DFT results

BLYP run on HgSO4 in Pmn2_1 finished: lattice constant a = 6.504 angstrom, unit-cell parameter b = 5.337 angstrom, c = 5.347 angstrom; vs lab value: a = 6.572, b = 4.778, c = 4.812 Å (diffraction, on the paper's own axes)
revPBE run on covellite CuS in P6_3/mmc finished: magnetic moment = 0.00 μ_B/atom
QSGW run on wurtzite GaN, on the r2SCAN structure finished: calculated lowest direct bandgap = 4.24 eV; vs lab value: band gap 3.39 eV (wurtzite, 298 K)
DFT-LDA run on A15 Nb3Sn in Pm-3n finished: compressional wave velocity vp = 5.08 km/s, transverse sound velocity = 2.05 km/s, ΘD = 265 K; vs lab value: Debye temperature 228 K (0 K, calorimetric, sintered at 1700 C)
r²SCAN run on spinel Co3S4 finished: local spin moment on Co = 2.02 μ_B
BLYP run on BaLa2In2S7 in Pbam finished: mean atomic volume = 26.8 Å^3/atom
OFR2 run on stibnite Sb2S3 in Pnma finished: isotropic modulus of rigidity = 14.9 GPa, isotropic Young's modulus = 37.2 GPa, polycrystalline Poisson's ratio ν = 0.252, elastic tensor component C11 = 26.1 GPa, elastic tensor component C12 = 14.9 GPa, elastic tensor component C13 = 9.6 GPa
SCAN run on Cs2MgGe3Se8 in P2_12_12_1 finished: mean atomic volume = 32.2 Å^3/atom; vs lab value: volume 30.95 Å³/atom (293 K, diffraction)